We ran MACE-MPA-0 (machine-learned potential) on rhombohedral KBiO2 (space group R-3m, No. 166) (remark: without LO-TO splitting) and found that its highest Γ-point phonon frequency is 360 1/cm.
We ran PET-OMAD-S (machine-learned potential) on In2GaAlN4 (space group P3m1) (P3m1 order with 30% unlike pairs) and found that its total energy with respect to the P3m1 configuration with 20% unlike-atom pairs is -1.612 meV atom⁻¹.
When Ba2TiMnO6 (space group P4/mmm) is calculated with TPSS (remark: not the ground state; doubtful), the mean density of states in a window of roughly ±0.2 eV centred on EF is 0.100 states/eV per atom and the spin polarization near the Fermi level is 64.04 %.
We ran DFT-LDA on a sheet of GeInSbSe4 (on the lattice of GeBiSbSe4) (remark: doubtful: the gap is so narrow that the bands may be crossed or inverted) and found that its calculated bandgap energy is 0.1 eV.
When ilmenite-type LiNbO3 (space group R-3) is calculated with GGA-PBEsol, the formation energy is -2.6 eV atom⁻¹. In experiments on LiNbO3 (rhombohedral, R3c), the formation enthalpy is -1342 kJ/mol (powder, 298 K, oxide melt solution calorimetry with thermochemical cycle).
We ran DFT-LDA on NbW3Se8 (space group Pmm2) and found that its atomic volume is 20 Å3/atom.
When trigonal TaReS3Te (space group P3m1, No. 156) is calculated with vdW-DF2, the calculated bandgap energy is 0.0 eV.
We ran LAK on an ultrathin sheet of GeBi2Te4 (remark: doubtful) and found that its VBM depth below vacuum is 4.7 eV.